First-principles data

## Hf4Pt3NiGe4 (space group R3m)
SCAN results
hole conductivity effective mass (directional harmonic mean): 0.418 m0

## O<sub>5</sub>V<sub>2</sub> (space group No. 139), pressure: 16 GPa
SevenNet-0 (machine-learned potential) results
cell volume per atom: 14 A^3/atom
experimental value: O5V2 (Pmmn) at ambient pressure: volume = 12.80 Å³/atom (292 K, diffraction)